First-principles data

Calculations on orthorhombic ordered Hf₀.₂₅Zr₀.₂₅Ti₀.₅O₂ (space group Cmm2) with r2SCAN meta-GGA yield a theoretical band gap of 2.8 eV.
In the lab, unstrained MgGeO3 (Pbca) shows an optical gap of 5.68 eV (polycrystal, 295 K, diffuse reflectance). With DFT-LDA, we obtain for ilmenite-type MgGeO₃ (space group R3̄) (lattice parameters set to MgTiO₃ values) a theoretical band gap of 3.8 eV.
In the lab, CdSnAs2 (chalcopyrite, I-42d) at ambient pressure shows a band gap of 0.26 eV (0 K). With r2SCAN meta-GGA, we obtain for CdSnAs2 (space group P3m1) (at 3 GPa) a theoretical band gap of 0.0 eV.
Calculations on orthorhombic MgGeO₂ (space group Pnma) with HSE06@PBE yield a theoretical band gap of 2.0 eV.
With HSEsol, we obtain for monoclinic GaScO₃ (space group Cm) (lattice parameters set to InGaO₃ values) a theoretical band gap of 4.2 eV.
Calculations on monoclinic CuSbI₄ (space group P2/m) with DFT-LDA yield a theoretical band gap of 0.4 eV.
With GW (G₀W₀@PBE), we obtain for orthorhombic NiNa₂O₂ (space group Immm) (under uniaxial strain of +3% in the [100] direction) a theoretical band gap of 2.0 eV.
Calculations on a sheet of As2Se3 with HSE06@PBE yield a theoretical band gap of 1.3 eV.
With PBE0@PBE, we obtain for Ge3Si3N8 (space group P-6) (+3% uniaxial strain along [0001]) a theoretical band gap of 5.1 eV.
Calculations on a freestanding sheet of Pt₂SnS₂Te₃Se (ε_xx = +2.4%, other strain components zero, x ∥ shortest lattice vector) with PBE0@PBE yield a theoretical band gap of 2.4 eV.
With DFT (PBEsol), we obtain for monoclinic NiIr₂TiSi₄ (space group Pm) a theoretical band gap of 0.0 eV.
Calculations on a freestanding sheet of ordered Hf₀.₅Zr₀.₅TeSe (in-plane strain: +0.8%, biaxial) with PW91 yield a theoretical band gap of 0.0 eV.
Calculations on rhombohedral ordered In₀.₂₅Ga₀.₇₅P₀.₂₅Sb₀.₇₅ (space group R3m) (lattice parameters set to InGa₃AsSb₃ values) with DFT (PBE) yield a theoretical band gap of 0.0 eV.
With HSE06@PBE, we obtain for Sn3GeO8 (space group C2/m) (+3% biaxial strain in the (001) plane) a theoretical band gap of 2.3 eV.
Calculations on BaNi2GeSn (space group I4mm) (+2% uniaxial strain along [110]) with AM05 yield a theoretical band gap of 0.0 eV.
With WC, we obtain for trigonal NiPtGe (space group P3m1) a theoretical band gap of 0.0 eV.
With DFT (PBE), we obtain for cubic TiSiO₄ (space group F4̄3m) (lattice parameters set to HfSiO₄ values) a theoretical band gap of 3.4 eV.
Calculations on rhombohedral PbGe (space group R3̄m) with r2SCAN+rVV10 yield a theoretical band gap of 0.0 eV.
Calculations on tetragonal SnKCsCl₆ (space group I4̄m2) with HSE06@PBE yield a theoretical band gap of 3.9 eV.
With HSE06@PBE, we obtain for a freestanding sheet of ordered HfPtSe₁.₅S₂.₅ (in-plane strain: +1.5%, biaxial) a theoretical band gap of 1.8 eV.
In experiments on unstrained K2Hg3Ge2S8 (C2), the band gap is 2.7 eV. With DFT-LDA, we obtain for K2Hg3Ge2S8 (space group C2) (-3% uniaxial strain along [100]) a theoretical band gap of 1.4 eV.
With HSE06@PBE, we obtain for orthorhombic MgCa₃F₈ (space group Cmmm) ((010) in-plane biaxial strain of -1%) a theoretical band gap of 8.7 eV.
In the lab, MoS1.5Se0.5 (alloy, P63/mmc) shows an optical gap of 1.79 eV (1 layer, photoluminescence). Calculations on trigonal ordered MoS₁.₅Se₀.₅ (space group P3m1) with GW (G₀W₀@PBE) (remark: doubtful) yield a theoretical band gap of 1.0 eV.
With RPBE, we obtain for orthorhombic TaAlLa₂O₇ (space group Cmmm) a theoretical band gap of 0.7 eV.